DFT results

We ran HSE on Ru2Pt (space group C2/c) and found that its formation energy is 0.1 eV per atom.
We ran r²SCAN on KLiSnS2 (space group C2/m) and found that its static dielectric constant is 9.
When Cd2SnSiAs4 (space group I-4) is calculated with PET-OMAD-S (machine-learned potential), the shear modulus (Hill average) is 25.83 GPa, the Young's modulus (Hill average) is 67.53 GPa, the highest zone-centre vibration of the computed cell is 365.3 cm⁻¹, the energy of mixing from CdSiAs2 and CdSnAs2 in the I-42d structure is 2.295 meV/atom, the Poisson's ratio (Hill average) is 0.307 and the longitudinal speed of sound in a polycrystal is 4.148 km/s.
We ran evGW0@r2SCAN on Ba2NF (space group R-3m) (at 2 GPa) and found that its calculated smallest direct gap is 1.919 eV.
We ran vdW-DF-C09 on BI3 (space group P63/m) (at 8 GPa) and found that its calculated smallest direct gap is 1.567 eV.
We ran PET-OMAD-S (machine-learned potential) on Hf6CNO (space group P312) (under uniaxial strain of -3% in the [1-100] direction) (remark: without LO-TO splitting) and found that its highest zone-center phonon is 616 cm⁻¹.
When RuSi (space group P21/c) is calculated with vdW-DF-cx, the density of states within about 0.2 eV of the Fermi level is 0.545 states/eV per atom.
We ran OFR2 on VFeBi (space group P63/mmc) and found that its density of states within about 0.2 eV of the Fermi level is 1.284 states/eV per atom.
We ran HSE on Cu2SnSiO6 (space group Pmm2) (remark: not the ground state; doubtful: two programs disagree under PBEsol) and found that its lattice constant b is 8.794 Å.
When SrC2 (space group P42/mnm) is calculated with G0W0+BSE, the binding energy of the lowest direct exciton is 0.671 eV and the refractive index at 589 nm with excitons is 1.863.
When TaRuSb (space group F-43m) is calculated with DFT-LDA, the volume is 19 Å³ per atom.
When Mg2SiO4 (space group P-3m1) (ε_biax = +3% in the (0001) plane, all other strains zero) is calculated with GGA-PBEsol, the energy relative to the unstrained cell is 13.79 meV/atom and the mean in-plane stress, positive in tension is 6.540 GPa.
We ran EV93 on K2SrSnTe4 (space group I-42m) and found that its calculated band gap is 1.3 eV.
When ScTiFe4 (space group F-43m) is calculated with MS1 (remark: doubtful), the formation energy is -0.2 eV per atom.
We ran r²SCAN on CaP4 (space group P21/c) and found that its density is 2.349 g/cm³, its mean distance to the nearest neighbour is 2.308 Å, its lattice constant a is 5.721 Å, its lattice constant b is 5.239 Å, its lattice constant c is 7.815 Å and its β of the conventional cell is 98.23 °.
We ran GGA-PBEsol on Pb3CdSn2S6 (space group C2/m) and found that its bulk modulus is 53 GPa.
We ran HSE on GaAl5N5P (space group R3) and found that its calculated band gap is 3.3 eV.
We ran MACE-MPA-0 (machine-learned potential) on Ga3BP4 (space group P-4m2) and found that its shear modulus (Hill average) is 43.61 GPa, its Young's modulus (Hill average) is 112.2 GPa, its elastic constant C11 is 144.9 GPa, its elastic constant C12 is 38.64 GPa, its elastic constant C13 is 71.37 GPa and its elastic constant C33 is 142.2 GPa.
We ran r²SCAN on RuIrGa2 (space group P4/mmm) and found that its elastic Debye temperature is 397.5 K.
We ran GGA-PBEsol on MgZn3S2Te2 (space group Pm) and found that its bulk modulus is 55 GPa.
We ran HSE on Pb3Hg2ZnS6 (space group P3m1) and found that its calculated band gap is 1.3 eV.
When CoPt3 (space group C2/m) ((001) plane strained biaxially by +1.2%) is calculated with DFT-LDA, the calculated band gap is 0.0 eV.
When Hf2S4Br3Cl (space group P1) is calculated with r2SCAN+D3(BJ), the volume is 25 Å³ per atom.
We ran GGA-PBEsol on MnP-type WP (under uniaxial strain of -1% in the [100] direction) and found that its phonon-limited resistivity at 300 K is 35 μΩ cm. As measured, unstrained WP (orthorhombic MnP-type (B31), Pnma) has a resistivity of 40 μΩ cm (single crystal, 295 K, four-probe resistivity).